Calculated properties

| Crystal | Symmetry | Case | Functional | Result | observed |
|---|---|---|---|---|---|
| Ir<sub>3</sub>Co | Imm2 | (100) slab, 8.1 Å film | r2SCAN | density of states N(E) averaged over approximately E<sub>F</sub> ± 0.2 eV 1.092 states/eV per atom; degree of spin polarisation around E<sub>F</sub> -23.99 %; maximum atom-resolved spin moment 2.239 μB | - |
| Cd3Zn3S4Se2 | Cm | - | PBEsol | ΔE<sub>f</sub> -0.68 eV per atom | - |
| IrCo<sub>7</sub> | R-3m | - | SevenNet-0 (machine-learned potential) | lowest ω<sub>opt</sub>(Γ) (< 0 if imaginary) 41.64 1/cm | - |
| SrCa11 | P4/mmm | neutral Ca vacancy (site 2 of 5), 24-atom cell | r2SCAN | mean outward NN displacement Δr around the defect -0.017 Å; maximum host-atom displacement Δr<sub>max</sub> 0.046 Å | - |
| FeRh<sub>4</sub>ZnIn<sub>2</sub> | P4/mmm | - | r2SCAN | density of states N(E) averaged over approximately E<sub>F</sub> ± 0.4 eV 0.283 states/eV per atom; degree of spin polarisation around E<sub>F</sub> -29.49 %; G<sub>VRH</sub> 79.44 GPa; E<sub>VRH</sub> 208.9 GPa; single-crystal elastic constant C11 305.1 GPa; single-crystal elastic constant C12 111.1 GPa | - |
| MnNiCu<sub>2</sub> | I4/mmm | Fe substitutional on Mn, 1 in 9 | PBEsol | density of states N(E) averaged over approximately E<sub>F</sub> ± 0.4 eV 0.512 states/eV per atom; degree of spin polarisation around E<sub>F</sub> -13.03 %; total spin moment m<sub>s</sub> of the cell 36.27 μB; maximum atom-resolved spin moment 3.428 μB | - |
| Mg<sub>4</sub>Ag<sub>3</sub> | R-3 | neutral Mg vacancy (next to 7 Ag and 7 Mg), 28-atom cell, Ag-rich | PET-MAD-S 1.6 (machine-learned potential) | formation enthalpy -0.16 eV | - |
| FeNi<sub>6</sub> | I4/mmm | - | r2SCAN | total magnetic moment per atom 1.03 μB per atom | - |
| AgAl3 | Pmmn | (100) surface, 8.7 Å film | PBEsol | surface energy per unit area 1.09 J/m2 | - |
| CoPt<sub>3</sub>CuNi<sub>3</sub> | C2 | - | MACE-MPA-0 (machine-learned potential) | G<sub>VRH</sub> 81.07 GPa; E<sub>VRH</sub> 215.4 GPa; highest Γ-point phonon frequency of the simulation cell 245.1 1/cm; alloy formation enthalpy from the Imm2 parent compounds CoPt<sub>3</sub>Ni<sub>4</sub> and CoPt<sub>3</sub>Cu<sub>4</sub> 5.221 meV per atom; ν<sub>H</sub> 0.329; longitudinal wave speed c<sub>L</sub> in a polycrystal 4.741 km s⁻¹ | - |
| Sc<sub>6</sub>FeCoAg<sub>4</sub> | Amm2 | - | HSE06 | theoretical E<sub>g</sub> 0.00 eV | - |
| CuBS2 | I-42d | - | DD-r2SCANH | theoretical maximum bandgap in the neighbourhood of the Fermi energy 2.828 eV; theoretical energy gap between occupied and unoccupied states 2.828 eV | band gap 3.61 eV (powder, UV-Vis diffuse reflectance) |
| YHfCo<sub>4</sub> | F-43m | neutral antisite Hf on the Y sublattice, 24-atom cell | PBEsol | density of states N(E) averaged over approximately E<sub>F</sub> ± 0.4 eV 1.292 states/eV per atom; degree of spin polarisation around E<sub>F</sub> -30.13 %; maximum atom-resolved spin moment 0.689 μB | - |
| Sr<sub>2</sub>NiO<sub>3</sub>Cl | - | slab cut parallel to the (100) plane, about 8 Å thick, with Co for the outermost Ni | optPBE-vdW | density of states N(E) averaged over approximately E<sub>F</sub> ± 0.2 eV 0.408 states/eV per atom; degree of spin polarisation around E<sub>F</sub> -33.11 %; maximum atom-resolved spin moment 1.569 μB | - |
| LiAuH2 | R-3m | (11-20) surface, 11.0 Å film | rev-vdW-DF2 | ionisation energy 5.05 eV | - |
| In2Ga5Sb7 | P1 | neutral Sb vacancy (site 3 of 7), 28-atom cell, from the pure elements | r2SCAN | formation enthalpy 2.55 eV | - |
| A15 V3Ge | Pm-3n | As substituting for V, 1 in 24 | r2SCAN | substitution energy 0.39 eV | - |
| Cs<sub>2</sub>TeCl<sub>4</sub>Br<sub>2</sub> | I4/mmm | (100) slab, 11.3 Å film | rSCAN | electron affinity (EA) 3.77 eV | - |
| Ca3Ti5SbO12 | P1 | far pair | PBEsol | density of states N(E) averaged over approximately E<sub>F</sub> ± 0.4 eV 0.393 states/eV per atom; pair binding energy (negative = bound) -0.637 eV | - |
| CsClF | I4/mmm | (110) surface, 6.0 Å film | HISS | theoretical direct gap E<sub>g</sub>,dir 5.881 eV | - |
| Cs₂RbTiF₆ | I4/m | Cl incorporated on the F sublattice (6-fold site), 1-in-18 replacement | PBEsol | density of states N(E) averaged over approximately E<sub>F</sub> ± 0.4 eV 0.387 states/eV per atom; degree of spin polarisation around E<sub>F</sub> 97.28 %; total spin moment m<sub>s</sub> of the cell 3 μB; maximum atom-resolved spin moment 0.772 μB | - |
| CaGe<sub>2</sub>P<sub>2</sub> | R-3m | Sn substitutional on Ge, 1 in 14 | rev-vdW-DF2 | density of states N(E) averaged over approximately E<sub>F</sub> ± 0.4 eV 0.116 states/eV per atom | - |
| TiV<sub>5</sub>Pd<sub>2</sub> | P-4m2 | - | HSE06 | density of states N(E) averaged over approximately E<sub>F</sub> ± 0.4 eV 0.769 states/eV per atom | - |
| laitakarite (Bi4Se3) | R-3m | Cl substituting for Se (3-fold site), 1 in 12 | r2SCAN+D3(BJ) | substitution energy -0.09 eV | - |